{"compound": "RaCuB2O5", "space_group": "C2", "system": "neutral Va_B center, 27 atoms/cell", "method": "HSE", "remark": "doubtful", "calculated largest eigenvalue gap in the neighborhood of the Fermi level [eV]": 1.956}
{"compound": "Na2TlFeO4", "space_group": "P2/m", "system": "neutral Va_O center (6-fold site), 32 atoms/cell", "method": "HSE", "calculated largest eigenvalue gap in the neighborhood of the Fermi level [eV]": 2.475, "calculated energy of the lowest unoccupied state relative to the highest occupied state [eV]": 2.475, "total spin magnetic moment of the cell [μB]": 0.000, "largest atomic spin magnetic moment [μB]": 4.132}
{"compound": "ilmenite-type MgGeO3", "space_group": "R-3", "observed": "MgGeO3 (Pbca): optical gap = 5.68 eV (polycrystal, 295 K, diffuse reflectance)", "method": "HSE", "calculated largest eigenvalue gap in the neighborhood of the Fermi level [eV]": 6.017, "calculated energy of the lowest unoccupied state relative to the highest occupied state [eV]": 6.017}
{"compound": "YSc3Al3N7", "space_group": "Cm", "system": "neutral Va_Al center (site 3 of 3), 42 atoms/cell", "method": "DD-r²SCANH", "remark": "doubtful: the moment doesn't fit the electron count, so bands are partly filled on this k-mesh", "calculated largest eigenvalue gap in the neighborhood of the Fermi level [eV]": 0.628, "calculated energy of the lowest unoccupied state relative to the highest occupied state [eV]": 0.000, "total spin magnetic moment of the cell [μB]": 1.5, "largest atomic spin magnetic moment [μB]": 0.531}
{"compound": "NiTaO4", "space_group": "I41md", "system": "neutral H_i center, 36 atoms/cell", "method": "HSE", "calculated largest eigenvalue gap in the neighborhood of the Fermi level [eV]": 0.943, "total spin magnetic moment of the cell [μB]": 7, "largest atomic spin magnetic moment [μB]": 1.583}
{"compound": "ZnVO3", "space_group": "Cmcm", "method": "DD-PBE0", "remark": "doubtful", "calculated largest eigenvalue gap in the neighborhood of the Fermi level [eV]": 4.067}
{"compound": "Hf2Ni2GaBi", "space_group": "Fdd2", "system": "As_Bi center, substituted fraction x = 1/4", "method": "HSE", "calculated largest eigenvalue gap in the neighborhood of the Fermi level [eV]": 0.523, "calculated energy of the lowest unoccupied state relative to the highest occupied state [eV]": 0.523}
{"compound": "hexagonal beta-CuCNS", "observed": "band gap = 3.6 eV", "method": "DD-RSH-CAM", "calculated largest eigenvalue gap in the neighborhood of the Fermi level [eV]": 4.427, "calculated energy of the lowest unoccupied state relative to the highest occupied state [eV]": 4.427}
{"compound": "wurtzite ZnSe", "space_group": "P63mc", "system": "Mn substituting for Zn, 1 in 18", "observed": "undoped ZnSe (wurtzite, P63mc): band gap = 2.8 eV (0 K, direct)", "method": "RS-DDH", "calculated largest eigenvalue gap in the neighborhood of the Fermi level [eV]": 2.421, "calculated energy of the lowest unoccupied state relative to the highest occupied state [eV]": 2.421, "total spin magnetic moment of the cell [μB]": 5, "largest atomic spin magnetic moment [μB]": 4.472}
{"compound": "Sb4S3Te3", "space_group": "P1", "system": "Sn_Sb center (next to 2 S), substituted fraction x = 1/12", "method": "HSE", "calculated largest eigenvalue gap in the neighborhood of the Fermi level [eV]": 0.938, "calculated energy of the lowest unoccupied state relative to the highest occupied state [eV]": 0.000}
{"compound": "KSO4", "space_group": "P-1", "system": "neutral Va_O center (site 1 of 4), 24 atoms/cell", "method": "r²SCAN", "calculated largest eigenvalue gap in the neighborhood of the Fermi level [eV]": 4.273, "calculated energy of the lowest unoccupied state relative to the highest occupied state [eV]": 4.273}
{"compound": "ZnSi3O7", "space_group": "Cc", "system": "neutral Si_Zn center, 44 atoms/cell", "method": "DD-r²SCANH", "calculated largest eigenvalue gap in the neighborhood of the Fermi level [eV]": 6.395, "calculated energy of the lowest unoccupied state relative to the highest occupied state [eV]": 6.395}
{"compound": "In7PAs4Sb2", "space_group": "P1", "method": "PBE0", "remark": "doubtful", "calculated largest eigenvalue gap in the neighborhood of the Fermi level [eV]": 0.207, "calculated energy of the lowest unoccupied state relative to the highest occupied state [eV]": 0.207}
{"compound": "zinc-blende AlAs", "system": "Pb_Al center, substituted fraction x = 1/27", "observed": "undoped AlAs (F-43m): band gap = 2.15 eV (300 K)", "method": "HSE", "remark": "doubtful: the k-mesh, or the interpolation on it, may be too coarse", "calculated largest eigenvalue gap in the neighborhood of the Fermi level [eV]": 0.888, "total spin magnetic moment of the cell [μB]": 1, "largest atomic spin magnetic moment [μB]": 0.120}
{"compound": "Mg2CuTeO6", "space_group": "P1", "system": "neutral Va_Mg center (5-fold site), 30 atoms/cell", "method": "HSE", "remark": "doubtful", "calculated largest eigenvalue gap in the neighborhood of the Fermi level [eV]": 1.681}
{"compound": "Bi2Sb4SeTe8", "space_group": "P3m1", "system": "neutral Bi_Sb center (site 2 of 4), 45 atoms/cell", "method": "HSE06+D3(BJ)", "calculated largest eigenvalue gap in the neighborhood of the Fermi level [eV]": 0.502, "calculated energy of the lowest unoccupied state relative to the highest occupied state [eV]": 0.502}